Computed values

compound  space group  method  remark  volume [Å³ per atom]  experimental value
PbCdSeTe  #160  r²SCAN  -  28.7  -
CaBaZr2O6  P4/mmm  MACE-MPA-0 (machine-learned potential)  -  14.9  -
WCrGe2Si2  #38  MACE-MPA-0 (machine-learned potential)  -  13.9  -
Zn3HgTe4  P-43m  Stillinger-Weber (force field)  -  29.6  -
BaPb3Ti4O12  #107  MACE-MPA-0 (machine-learned potential)  -  14.5  -
ScV3NiN5  Amm2  MACE-MPA-0 (machine-learned potential)  -  14.9  -
ordered Mn3Al0.5Ga0.5C  #225  MACE-MPA-0 (machine-learned potential)  -  11.4  -
Th8Cd3Cu  #89  SevenNet-0 (machine-learned potential)  -  29.1  -
ordered Ba0.5Ca0.5F2  #166  PET-OMat-S (machine-learned potential)  -  17.3  -
AlSb  F-43m  GGA-PBEsol  doubtful  29.3  volume = 28.86 Å³/atom (diffraction)
Li2MgMn3O8  #166  PET-OMat-S (machine-learned potential)  -  10.3  -
BiSb3S3Te3  Cm  PBE+D3(BJ)  -  27.7  -
Ti2Nb2MnFe7  #156  PET-OMat-S (machine-learned potential)  -  12.8  -
β-Ge3N4  P63/m  PET-OMat-S (machine-learned potential)  -  12.7  -
HfSnWGeO8  Imm2  vdW-DF-cx  -  12.3  -
ordered InP0.5As0.5  #156  GGA-PBE  -  28.0  -